Simulation summary

## Mg19CoO20 (P4/mmm, No. 123)
r²SCAN+U results
crystallographic density Dx: 3.75 g/cm³
formation energy ΔEcp relative to the most competing phases: 1 meV/atom

## ordered IrGa0.75Al0.25 (P4/mmm, No. 123)
r²SCAN results
incompressibility: 248 GPa

## ordered GaGe0.5Si2.5As (R-3m, No. 166)
PBEsol results
magnetic moment per atom: 0.00 μ_B/atom

## Na2BiInSe4 (P2/c), (011) surface
r²SCAN results
surface energy per unit area: 0.19 J m⁻²

## RhH3(010) slab (Cmcm, No. 63)
r²SCAN+rVV10 results
surface energy per unit area: 0.21 J m⁻²

## Bi2In3Sb4S12Cl3 (C2/m, No. 12)
r²SCAN+rVV10 results
modulus of rigidity (G): 24 GPa
Young's modulus E: 60 GPa

## Sr2Mg(BO3)2 (R-3m, No. 166)
r²SCAN+rVV10 results
V/N: 11.1 Å^3/atom
measured: Sr2Mg(BO3)2 (C2/m): volume = 11.35 Å³/atom (113 K, diffraction)

## Na2SnS2F2 (R-3m)
Meep, on r²SCAN with the gap of HSE06 results
WGP ER (λ = 193 nm): 35.4 dB
wire-grid transmittance T at λ = 193 nm: 25 %

## LiBaN (P42/mmc, No. 131)
r²SCAN+rVV10 results
V/N: 20.4 Å^3/atom

## Ca4(O2)F6 (C2/m)
r²SCAN+rVV10 results
magnetic moment per atom: 0.00 μ_B/atom

## MgHfSb2O8 (Immm, No. 71)
r²SCAN results
V/N: 11.7 Å^3/atom

## TaVTc2 (Fm-3m), (331) surface
r²SCAN results
surface energy per unit area: 3.35 J m⁻²

## YGeAsO6 (P-31c)
r²SCAN results
modulus of rigidity (G): 92 GPa
Young's modulus E: 236 GPa

## Sc3Zr5Ti (P-62m)
r²SCAN results
rms Fermi velocity: 2.77 10⁵ m/s
plasma frequency along the a axis: 2.38 eV
plasma energy along the b direction: 2.38 eV
plasma frequency ωp along c: 3.85 eV

## Sc15Sb17S48 (P1)
r²SCAN results
V/N: 23.0 Å^3/atom

## Na6O(PO4)Cl(110) slab (F-43m, No. 216)
r²SCAN+rVV10 results
ionization energy: 3.83 eV

## BaHg5 (P6/mmm, No. 191)
r²SCAN results
V/N: 28.6 Å^3/atom

## Li2IrSi3(10-10) slab (P63/mmc, No. 194)
r²SCAN results
workfunction: 3.80 eV

## Pt3InGa2 (P6/mmm, No. 191)
PBEsol results
theoretical band gap: 0.00 eV

## Pb5Ti5O14 (P1)
r²SCAN+U results
formation enthalpy: -2.43 eV per atom

## Zr3TaO3NS4 (P21, No. 4)
r²SCAN results
magnetic moment per atom: 0.00 μ_B/atom

## SrCeV2O8 (I-4), no spin
r²SCAN+U results
V/N: 12.8 Å^3/atom

## ordered CdSiAs0.5P1.5 (C2, No. 5), carriers: holes
full matrix elements in PBEsol, on HSE06's bands results
μp (full-matrix-element calculation): 390 cm2/V·s

## ScZrN2 (P4/mmm)
r²SCAN results
formation enthalpy: -2.09 eV per atom